MgZn2Ga3 (space group Cmmm) was studied in PET-OMat-S (machine-learned potential), where its lowest Γ-point phonon frequency excluding acoustic modes (imaginary reported as negative) equals 69.81 1/cm.
In<sub>5</sub>N<sub>4</sub>Sb (space group R3m) was studied in MACE-MPA-0 (machine-learned potential) (remark: without LO-TO splitting), where its top zone-centre optical mode equals 558 1/cm.
Within MACE-MPA-0 (machine-learned potential), FeMo2Mn (space group F-43m) is found to have a compression modulus of 195 GPa.
Within PET-OMAD-S (machine-learned potential), SrAs<sub>2</sub>Se<sub>3</sub>S (space group P1) is found to have a cell volume per atom of 27.4 Å3/atom.
Cs<sub>2</sub>SeCl<sub>4</sub>Br<sub>2</sub> (space group I4/mmm) (-3% (001) biaxial strain) was studied in PET-OMat-S (machine-learned potential), where its cell volume per atom equals 34.2 Å3/atom.
ZnIr<sub>2</sub>Sn<sub>2</sub> (space group P-3m1) (same cell size and shape as MgIr<sub>2</sub>Sn<sub>2</sub>) was studied in r²SCAN, where its avg. NN distance r<sub>NN</sub> equals 2.706 Å and its Zn-site bond length averaged over the 6 nearest neighbours equals 2.736 Å.
Within r2SCAN+rVV10, PbO (space group Pnma) (at 3 GPa) is found to have a cell volume per atom of 17.3 Å3/atom. When PbO (P4/nmm) at ambient pressure is measured, the volume is 19.83 Å³/atom (295 K, diffraction).
Within GGA-PBEsol, Ag<sub>4</sub>SrSb<sub>2</sub> (space group R-3m) (same cell size and shape as Ag<sub>4</sub>SrAs<sub>2</sub>) (remark: without LO-TO splitting) is found to have a top zone-centre optical mode of 191 1/cm.
Within r²SCAN, Rb<sub>2</sub>MnCl<sub>4</sub>Br<sub>2</sub> (space group I4/mmm) is found to have an E<sub>f</sub> of -1.67 eV atom⁻¹.
Within SOGGA, CsNa<sub>2</sub>Sb (space group Fm-3m) is found to have an E<sub>f</sub> of -0.35 eV atom⁻¹.
Within MACE-MPA-0 (machine-learned potential), YAl<sub>2</sub> (space group P6/mmm) (-1% (0001) biaxial strain) is found to have a cell volume per atom of 20.6 Å3/atom.
Within r²SCAN, TaRu<sub>2</sub> (space group P-6m2) is found to have a calculated band gap of 0.00 eV.
Cu<sub>3</sub>SbS<sub>4</sub> (space group P-43m) (+2.4% [111] uniaxial strain) was studied in GGA-PBEsol, where its lowest Γ-point phonon frequency excluding acoustic modes (imaginary reported as negative) equals 71.09 1/cm.
BaPbMgO<sub>2</sub>Br<sub>2</sub> (space group Cm) was studied in revM06, where its calculated direct gap E<sub>g</sub>,dir equals 5.523 eV.
Within PET-OMAD-S (machine-learned potential), Ti<sub>2</sub>PdAgAl<sub>2</sub> (space group P-6m2) is found to have an elastic constant C<sub>44</sub> of 34.47 GPa, a Poisson's ratio from the Hill-averaged bulk and shear moduli of 0.329, a longitudinal wave velocity of the polycrystalline aggregate of 5.480 km s⁻¹, a polycrystalline transverse sound velocity of 2.765 km s⁻¹ and a Debye temperature from elastic constants of 370.4 K.
Within LDA, Nb<sub>5</sub>Ga (space group P2/m) (remark: doubtful: it includes the strain energy of another functional's geometry) is found to have an E<sub>f</sub> of -0.12 eV atom⁻¹.